DFT results

crystal; space group; method; result; experiment
cubic Ac4Ir6O19; I23; DFT-r2SCAN; "G-modulus 67 GPa; E-modulus 175 GPa"; -
molybdenite (molybdenum disulphide); P63/mmc; r2SCAN+rVV10; average volume per atom 18.2 Å³ per atom; volume = 17.73 Å³/atom (diffraction)